Computed values

rhombohedral ordered Mg₀.₅Zn₀.₅O [R3m, no. 160], 2 GPa; DFT-PBEsol; ΔV/V0: -1.443 %
monoclinic ScV₅Ge₅ [C2/m, no. 12]; DFT-PBE; net magnetization: 0.00 μ_B/atom
W3MoO12 [Pmm2], -1.6% biaxial strain in the (001) plane; DFT-r2SCAN; total energy per atom referenced to zero strain: 9.425 meV/atom; average in-plane stress (σxx + σyy)/2 (tensile > 0): -6.549 GPa
monoclinic ordered Ta₀.₃₇₅Nb₀.₆₂₅N [Pm, no. 6]; PET-OMAD-S (machine-learned potential); incompressibility: 302 GPa
Hg6Si2O7, sheet, -2.4% uniaxial strain along a shortest lattice vector; DFT-PBE; ionization energy: 5.58 eV
cubic argentous oxide [Pn3̄m, no. 224]; WC; cell volume per atom: 17.4 Å^3/atom [observed: volume 17.98 Å³/atom (diffraction)]
hexagonal ordered W₀.₅Mo₀.₅Se₂ [P6̄m2, no. 187], +0.5% (0001) biaxial strain; rev-vdW-DF2; calculated direct gap Eg,dir: 1.288 eV [observed: unstrained W0.5Mo0.5Se2 (alloy, P63/mmc): smallest direct gap 1.56 eV (optical absorption at room temperature)]
cubic KLaSnTiO₆ [F4̄3m, no. 216]; PET-OMAD-S (machine-learned potential); cell volume per atom: 12.6 Å^3/atom
orthorhombic YAl₂InN₄ [Pmm2, no. 25]; DFT-PBE; cell volume per atom: 11.3 Å^3/atom
rock-salt LiCl [Fm-3m]; DFT-PBE; cell volume per atom: 17.1 Å^3/atom [observed: volume 17.00 Å³/atom (diffraction)]
rhombohedral Cs₄BiNbBr₁₂ [R3̄m, no. 166], at the lattice parameters of Cs₄BiNbI₁₂; DFT-PBE; calculated E_gap: 0.90 eV
monoclinic Na₂Ti₃VO₉ [C2/m, no. 12]; DFT-r2SCAN; largest on-site spin moment: 0.980 μB
orthorhombic TiTaSi₄ [Amm2, no. 38]; DFT-PBEsol; a-axis lattice constant: 3.576 Å; unit-cell parameter b: 3.529 Å; unit-cell parameter c: 13.56 Å; density ρ: 6.624 g/cm³; average nearest-neighbor distance ⟨dNN⟩: 2.503 Å; shortest Si–neighbor distance in the first coordination shell: 2.411 Å
orthorhombic ordered Hf₀.₂₅Zr₀.₂₅Ti₀.₅O₂ [C222, no. 21], uniaxial strain ∥ [010]: +3%, transverse dimensions constant; mBJ; calculated direct gap Eg,dir: 3.169 eV
tetragonal Pd₅CaSe [P4/mmm, no. 123]; DFT (LDA); density of states within about 0.2 eV of the Fermi energy: 0.353 states/eV per atom
trigonal InAl₂BP₄ [P3m1, no. 156], uniaxially strained by +0.75% along [0001]; GFN1-xTB (tight binding) (remark: without LO-TO splitting); maximum zone-center phonon frequency (no LO-TO splitting): 635 1/cm
monoclinic Ge₂Bi₂STe₄ [Cm, no. 8]; PET-OMAD-S (machine-learned potential) (remark: without LO-TO splitting); maximum zone-center phonon frequency (no LO-TO splitting): 206 1/cm
CuNb2MoCo8 [P-4m2], on the lattice of TiNb2MoCo8; rev-vdW-DF2; net magnetization: 0.55 μ_B/atom
monoclinic ordered W₀.₅Mo₀.₅SSe [Pm, no. 6], under biaxial strain of +3% in the (001) plane, other dimensions fixed; PBE+D3(BJ); CBM effective mass: 0.44 mₑ
tetragonal Zr₂CrB₂ [P4/mbm, no. 127]; PET-OMat-S (machine-learned potential) (remark: not the ground state); cell volume per atom: 13.1 Å^3/atom
orthorhombic WPO₅ [Pnma, no. 62]; DFT-PBEsol; cell volume per atom: 14.2 Å^3/atom [observed: WPO5 (Pna21): volume 13.67 Å³/atom (diffraction)]
monoclinic ordered MoSi₀.₅Ge₁.₅ [Pm, no. 6], +3% (001) biaxial strain; DFT-r2SCAN; cell volume per atom: 16.0 Å^3/atom
trigonal TaVCN [P3m1, no. 156]; DFT-PBEsol; cell volume per atom: 9.9 Å^3/atom
tetragonal WMoAgAl₅ [P4/mmm, no. 123], +3.6% (100) biaxial strain; PET-MAD-S 1.6 (machine-learned potential); total energy per atom referenced to zero strain: 22.08 meV/atom; average in-plane stress (σxx + σyy)/2 (tensile > 0): 5.904 GPa
matlockite (PbFCl) [P4/nmm, no. 129], uniaxially strained by -1.5% along [001]; PET-OMAD-S (machine-learned potential); total energy per atom referenced to zero strain: 0.548 meV/atom; longitudinal stress in uniaxial tension (+) or compression (−): -0.592 GPa
iron monotelluride, 2D form; MS2; largest on-site spin moment: 1.894 μB
ordered AlSe₀.₅S₀.₅, 2D form, both in-plane lattice constants changed by +1%; revPBE; lowest ω_opt(Γ) (< 0 if imaginary): 72.92 1/cm
SnGeSi4 [Imm2]; PET-OMat-S (machine-learned potential) (remark: without LO-TO splitting); maximum zone-center phonon frequency (no LO-TO splitting): 451 1/cm
cubic Li₃Zn [Fm3̄m, no. 225]; DFT (LDA); incompressibility: 31 GPa
hexagonal TmAgGe [P6̄2m, no. 189], under biaxial strain of -4.5% in the (0001) plane, other dimensions fixed; DFT (LDA); density of states within about 0.2 eV of the Fermi energy: 3.767 states/eV per atom; degree of spin polarisation around EF: -88.25 %; largest on-site spin moment: 1.377 μB; total energy per atom referenced to zero strain: 55.77 meV/atom; average in-plane stress (σxx + σyy)/2 (tensile > 0): -11.64 GPa [observed: TmAgGe (P-62m): ordered moment 6.3 μB (for Tm, give or take 0.1, at 2 K, by neutron diffraction, on a single crystal)]
monoclinic CuScCl₄ [P2/m, no. 10]; PET-OMAD-S+D3(BJ) (machine-learned potential); cell volume per atom: 20.3 Å^3/atom
orthorhombic hafnium dioxide [Pca2₁, no. 29]; SevenNet-l3i5 (machine-learned potential); cell volume per atom: 11.3 Å^3/atom [observed: HfO2 (P21/c): volume 11.53 Å³/atom (diffraction)]